V6IrGa (space group Pm-3) by r2SCAN meta-GGA => formation energy per atom -0.41 eV atom⁻¹
Cd4Mg2S3Se3 (space group Cm, monoclinic) by vdW-DF-cx (remark: doubtful: it includes the strain energy of another functional's geometry) => formation energy per atom -0.83 eV atom⁻¹
Pd2In3 (space group P-3m1) by rMS-RPBEl => formation energy per atom -0.51 eV atom⁻¹; vs lab value: formation enthalpy -285 kJ/mol, or -0.591 eV per atom (at 300 K, by direct drop calorimetry)
ordered PdSi0.25Ge0.75 (space group Pmm2, orthorhombic) by DFT-LDA => formation energy per atom 0.44 eV atom⁻¹
YSi2NbO8 (space group I-4m2, tetragonal) by r2SCAN meta-GGA => formation energy per atom -3.20 eV atom⁻¹
AuInSb2 (space group P3m1, trigonal) by DFT (PBEsol) => formation energy per atom 0.11 eV atom⁻¹
Na3Cl2Br (space group P-3m1, trigonal) by r2SCAN meta-GGA => formation energy per atom -2.03 eV atom⁻¹
TaZr2Mo5 (space group I4/mmm) by r2SCAN+SOC => formation energy per atom -0.02 eV atom⁻¹
Pd3Ca2Sb (space group R-3m, rhombohedral) by r2SCAN meta-GGA => formation energy per atom -0.83 eV atom⁻¹
Ga5AlAs6 (space group C222) by r2SCAN meta-GGA => formation energy per atom -0.49 eV atom⁻¹
HgLiCsTe2 (space group I-4m2, tetragonal) by rSCAN => formation energy per atom -0.91 eV atom⁻¹
Sc3Pd2Zn3 (space group P-62m) by r2SCAN meta-GGA => formation energy per atom -0.61 eV atom⁻¹